## HfZrO4 (space group Pc), +1% biaxial strain in the (010) plane
vdW-DF2 results
computed band gap: 3.75 eV

## BiSbS3, 2D form
DFT-PBE results
ionization potential: 5.85 eV

## LiBO2 (space group P21/c), at 2 GPa
DFT-PBEsol results
lowest optical phonon at the zone centre (negative if imaginary): 124.3 cm⁻¹
mean electronic relative permittivity: 2.751
long-wavelength refractive index (mean over directions): 1.659

## BaEuSi4 (space group #164)
PBE+D4+U results
density of states within about 0.2 eV of the Fermi level: 0.316 states/eV per atom
spin polarisation near the Fermi level: -0.88 %
largest spin moment on one atom: 6.705 μB

## ordered MoS0.75Te1.25 (space group #8)
r²SCAN+rVV10 results
computed smallest direct gap: 0.918 eV

## TaV2W3 (space group Cmmm)
DFT (LDA) results
density of states within about 0.2 eV of the Fermi level: 0.763 states/eV per atom

## GeBi2Te4, sheet, +2% biaxial strain in its plane
MACE-MPA-0 (machine-learned potential) results
remark: without LO-TO splitting
top optical phonon: 181 cm⁻¹

## hexagonal Na3Sb
DFT-PBEsol results
shear modulus (Hill average): 12.71 GPa
Young's modulus (Hill average): 31.60 GPa
elastic constant C11: 43.27 GPa
elastic constant C12: 15.55 GPa
elastic constant C13: 4.69 GPa

## As2Te3, 2D form
DFT-r2SCAN results
electron affinity: 4.21 eV

## trirutile-type MgTa2O6, +1.6% uniaxial deformation along [001]
SevenNet-0 (machine-learned potential) results
volume: 11.8 Å³ per atom
experiment: unstrained MgTa2O6 (P42/mnm): volume = 11.38 Å³/atom (diffraction)

## SnGeSi10 (space group #8)
PET-OMat-S (machine-learned potential) results
elastic Debye temperature: 493.3 K

## HfTa2Nb2N5 (space group #107), +1.5% (001) biaxial strain
DFT-PBE results
volume: 11.3 Å³ per atom

## Rb5AgTe3 (space group #189), pressure: 2 GPa
DFT-PBEsol results
computed smallest direct gap: 1.118 eV

## ordered CsAl0.5Ga0.5S2 (space group #5), +2.4% (001) biaxial strain
PET-OMat-S (machine-learned potential) results
volume: 34.0 Å³ per atom

## Sb2S3, sheet
DFT-PBE results
mean in-plane Young's modulus of the sheet: 71.58 N/m

## ordered Mo0.5W0.5O3 (space group #99), +2.4% (110) biaxial strain
WC results
remark: doubtful: the cells may differ in a second way, such as a distortion that only some of them made, so their differences needn't come from the stated change
mean electron mass: 0.47 electron masses